DFT results

MS2 run on Sc3HfSn2N2 (P3m1, No. 156) finished: volume = 17 Å³ per atom
GW (G0W0 from r²SCAN) run on ordered GaTe0.5Se0.5 (R3m, No. 160) finished: theoretical smallest direct gap = 1.448 eV; vs measured: GaTe0.5Se0.5 (alloy, monoclinic, C2/m): band gap = 1.8 eV (nanostructure, photoluminescence)
DFT (PBEsol) run on Pb5S4Te (P3m1) (remark: without LO-TO splitting) finished: highest zone-center phonon = 238 cm⁻¹
DFT (PBEsol) run on Zn2Ge2P2SbAs (P1) finished: bulk modulus = 70 GPa